How well do first-principles methods describe C6H22Cl7N4Rh (C2/c)?

Volume. Calculations give 10.52 Å³/atom with r²SCAN+rVV10. Experiment gives 10.76 Å³/atom (123 K, diffraction).